DFT results

PBEsol gives the (11-20) surface of Zn2SSe (P3m1) (3.9 Å film) a valence band maximum below the vacuum level of 6.14 eV.
r²SCAN+D3(BJ) predicts that a two-dimensional (2D) nanosheet of HfSnSeS3 has a valence band maximum below the vacuum level of 6.54 eV.
HSE06@PBE predicts that a (110)-oriented surface of LiSi2N3 (Cmc2_1) (slab thickness = 13.7 Å) has a valence band maximum below the vacuum level of 6.44 eV.
optB88-vdW predicts that a (010)-oriented surface of La2YScO6 (Cm) (slab thickness = 3.7 Å) has a valence band maximum below the vacuum level of 4.57 eV.
PBE predicts that a (10-10)-oriented surface of wurtzite GaP (slab thickness = 16.8 Å) has a valence band maximum below the vacuum level of 5.22 eV. Measurements on GaP (F-43m) find an ionisation energy of 5.86 eV.
PBE predicts that a (110)-oriented surface of zinc-blende BP (F-43m) (slab thickness = 11.2 Å) has a valence band maximum below the vacuum level of 5.53 eV.
LDA gives a (110)-oriented surface of chalcopyrite CuInSe2 (slab thickness = 8.2 Å) a valence band maximum below the vacuum level of 5.28 eV. In experiments on CuInSe2 (I-42d), the ionisation energy is 5.65 eV (single crystal, (011) face, photoelectron spectroscopy).
rev-vdW-DF2 gives a sheet of Sn2SSe (Pmc21) (3 layers) (remark: doubtful) a valence band maximum below the vacuum level of 4.63 eV.
revPBE+D3(BJ) predicts that a two-dimensional (2D) nanosheet of As2Se3 (C2/m) (1L) has a valence band maximum below the vacuum level of 5.00 eV.
PBE+D3(BJ) predicts that a (10-10)-oriented surface of ordered Mg0.5Zn0.5O (R-3m) (slab thickness = 4.3 Å) has a valence band maximum below the vacuum level of 3.61 eV.
r2SCAN gives a (0001)-oriented surface of α-quartz BeF2 (slab thickness = 8.7 Å) a valence band maximum below the vacuum level of 10.17 eV.
HSEsol gives a (100)-oriented surface of rutile TiO2 (P4_2/mnm) (slab thickness = 4.6 Å) a valence band maximum below the vacuum level of 9.17 eV. Experimentally, TiO2 (P42/mnm) has an ionisation energy of 7.57 eV (single crystal, (001) face, UPS work function plus XPS valence-band edge).
PBEsol predicts that a (101)-oriented surface of t-HfO2 (slab thickness = 8.8 Å) has a valence band maximum below the vacuum level of 6.81 eV.
PBEsol gives a (110)-oriented surface of thortveitite-type Y2Si2O7 (slab thickness = 5.4 Å) a valence band maximum below the vacuum level of 6.16 eV.
HSE06@PBE gives a (110)-oriented surface of ordered Sn0.5Si0.5O2 (I4_1/amd) (slab thickness = 9.3 Å) a valence band maximum below the vacuum level of 9.25 eV.
rSCAN predicts that a (10-10)-oriented surface of 2H-AlN (slab thickness = 8.1 Å) has a valence band maximum below the vacuum level of 5.94 eV. Experimentally, AlN (P63mc) has an ionisation energy of 9.5 eV (air-exposed epitaxial film, unchanged after sputter and anneal, synchrotron ARUPS).